Computed values

- cuprite (Cu2O), under biaxial strain of +1.6% in the (110) plane: PBE (remark: without LO-TO splitting) maximum zone-center phonon frequency (no LO-TO splitting) 610 cm^-1 [experimental value: unstrained Cu2O (cuprite, Pn-3m): highest zone-centre phonon 605 cm⁻¹ (single crystal, infrared reflectance with Kramers-Kronig transformation)]
- cubic LaAlO3 (Pm-3m): PET-OMat-S (machine-learned potential) (remark: without LO-TO splitting) maximum zone-center phonon frequency (no LO-TO splitting) 645 cm^-1
- lead iron niobium oxide (Pb2FeNb6O18) (R3): PBE+U lattice parameter a 10.76 Å, c 11.93 Å
- yttrium gallium oxide (YGa3O6) (R3): PBE mass density 5.907 g/cm3, average distance from each atom to its closest neighbor 1.984 Å, lattice parameter a 5.249 Å, c 13.93 Å, average Y-site bond length (6 nearest neighbors) 2.289 Å
- sodium lanthanum zirconium oxide (NaLaZr2O6) (P4/mmm): r2SCAN atomic volume 14 Å^3/atom
- CsPbI2Br perovskite (P4/mmm): PBEsol ΔEf -1.2 eV per atom
- alpha-Sr2VO4 (I4/mmm): r2SCAN magnetic moment per atom 0.1 Bohr magnetons per atom
- ordered Cd0.5Hg0.25Zn0.25Te (P3m1): r2SCAN CBM effective mass 0.06 mₑ
- sodium silver niobium oxide (NaAgNb2O6) (R3): GW (G0W0@PBE) calculated bandgap 3.5 eV
- La2MnFeO6 (P21/c): PBE+U lattice parameter a 5.520 Å, unit-cell edge length b 5.569 Å, c 9.800 Å, lattice angle β of the conventional cell 123.3 deg
- CaF2-type NiSi2, under biaxial strain of +2% in the (110) plane: optB88-vdW calculated bandgap 0.0 eV
- barium calcium titanium oxide (Ba2CaTi3O9) (P4/mmm): rigid-ion Morse (force field) bulk modulus 166 GPa
- VPd3 (Pm-3m): PBEsol lowest optical phonon frequency at Γ (imaginary shown as negative) 141.7 cm^-1
- Ag-Cu-Sn compound Ag5CuSn2 (Pmm2), uniaxially strained by +0.5% along [010]: PBE calculated bandgap 0.0 eV
- ZrSi2O6 (C2), using the GeSi2O6 cell parameters: HSE06 calculated bandgap 7.1 eV
- Mg3ZnO4 (R-3m), at 9 GPa: mBJ calculated bandgap 5.6 eV